First-principles data

r2SCAN run on Zr4IrPt3Ga2Al2 (Imm2) finished: density of states within about 0.4 eV of the Fermi level = 0.651 states/eV per atom
r2SCAN run on mitrofanovite Pt3Te4 (R-3m) finished: lattice constant a = 4.008 Å, lattice constant c = 36.92 Å, density = 10.63 g/cm³, mean distance to the nearest neighbour = 2.648 Å, shortest distance between two atoms = 2.613 Å [measured: a = 3.99, c = 35.4 Å (trigonal layered mitrofanovite, single crystal, hexagonal setting, synchrotron X-ray diffraction)]
r2SCAN+rVV10 run on Ba3W2O9 (R-3c) finished: energy of formation = -2.98 eV per atom
MACE-MPA-0+D3(BJ) (machine-learned potential) run on Rb2ZrCl6 (rubidium hexachlorozirconate) (I4/m) finished: shear modulus (Hill average) = 5.69 GPa, Young's modulus (Hill average) = 15.16 GPa, elastic constant C11 = 23.56 GPa, elastic constant C12 = 6.75 GPa, elastic constant C13 = 13.46 GPa, elastic constant C33 = 22.65 GPa
rVV10 run on Sn2Ge6Se7Te (Pm), Ge_{Sn}× defect (site 1 of 2), 32-atom supercell, referenced to the pure elements finished: defect formation energy = 0.37 eV
r2SCAN run on TaW2Mo, (010)-cut slab, ~11 Å thick, indexed on the ordered crystal's axes, outermost Mo replaced by Nb finished: work function = 4.75 eV
SG4 run on Y3C2, (11-20)-cut slab, roughly 7 angstroms thick finished: work function = 2.35 eV
r2SCAN run on MgAgP (F-43m), (110) face, 8.6 Å thin film finished: ionization potential = 4.15 eV